[PBEsol] tetragonal NaBiHf₂O₆ in P4mm, no. 99: enthalpy of formation = -2.73 eV/atom
[AM05] rhombohedral RuNiSi₄ in R-3m, no. 166: mean atomic volume = 13.8 Å³ per atom
[optB88-vdW] orthorhombic BAl₃Sb₄ in Pmm2, no. 25, at 3 GPa: density of states within about 0.2 eV of the Fermi energy = 0.298 states/eV per atom
[PBEsol] hexagonal cadmium telluride: computed electronic band gap = 0.71 eV; vs experiment: CdTe (P63mc): band gap = 1.47 eV (film, UV-Vis absorption)
[PBE+D3(BJ)] trigonal InAlN₂ in P3m1, no. 156: softest optical mode frequency at q = 0 (negative if unstable) = 142.2 cm⁻¹
[PBEsol] tetragonal La₂ScAlO₆ in P4/mmm, no. 123: density ρ = 6.208 g/cc, mean nearest-neighbour (NN) spacing = 2.068 angstrom, cell length a = 3.928 angstrom, c-axis length = 7.725 angstrom, average distance from the Sc site to its 6 nearest neighbors = 1.993 angstrom
[r2SCAN] monoclinic Si₈C₅Ge₃ in Cm, no. 8: enthalpy of formation = 0.19 eV/atom
[r2SCAN] tetragonal PtAl₃ in P4/mmm, no. 123: density ρ = 7.509 g/cc, mean nearest-neighbour (NN) spacing = 2.709 angstrom, cell length a = 2.819 angstrom, c-axis length = 7.683 angstrom, average distance from the Pt site to its 12 nearest neighbors = 2.721 angstrom
[r2SCAN+rVV10] monoclinic Pb₇Bi₄Se₁₃ in C2/m, no. 12, +1% uniaxial strain along [100], other dimensions held: computed minimum direct band gap = 0.737 eV; vs experiment: unstrained Pb7Bi4Se13 (C2/m): band gap = 0.23 eV (diffuse reflectance)
[PBE] orthorhombic Ta₂Ru₃Co₃ in Pmmm, no. 47, +2.25% shear strain between [010] and [100]: mean nearest-neighbour (NN) spacing = 2.632 angstrom, shortest Co–neighbor distance in the first coordination shell = 2.626 angstrom, distance from cobalt to the furthest atom in its first coordination sphere = 2.713 angstrom
[r2SCAN] orthorhombic TaIrO₄ in Pmmm, no. 47: enthalpy of formation = -1.96 eV/atom
[MACE-MPA-0 (machine-learned potential)] wurtzite beryllium selenide: G_VRH = 45.35 GPa, E_VRH = 115.6 GPa, C11 = 147.2 GPa, C12 = 57.81 GPa, C13 = 45.67 GPa, C33 = 176.3 GPa
[CHGNet 0.3.0 (machine-learned potential)] B2 GdZn, at 4 GPa: mean atomic volume = 22.4 Å³ per atom; vs experiment: GdZn (Pm-3m) at ambient pressure: volume = 23.68 Å³/atom (diffraction)
[PBE] cubic lead titanate, at 2.5 GPa: computed electronic band gap = 1.63 eV
[SevenNet-l3i5 (machine-learned potential)] orthorhombic SrPbTi₂O₆ in Pmm2, no. 25: G_VRH = 36.31 GPa, E_VRH = 88.58 GPa, Poisson's ratio νH in the Hill approximation = 0.220, longitudinal wave velocity of the polycrystalline aggregate = 4.182 km/s, shear sound speed (polycrystalline) = 2.506 km/s, Debye temperature ΘD from the average sound velocity = 342.7 K
[WC] monoclinic TiNbGeSi₃ in C2, no. 5, +1% uniaxial strain along [100] (remark: doubtful: it includes the strain energy of another functional's geometry): energy relative to the unstrained structure = 0.829 meV atom⁻¹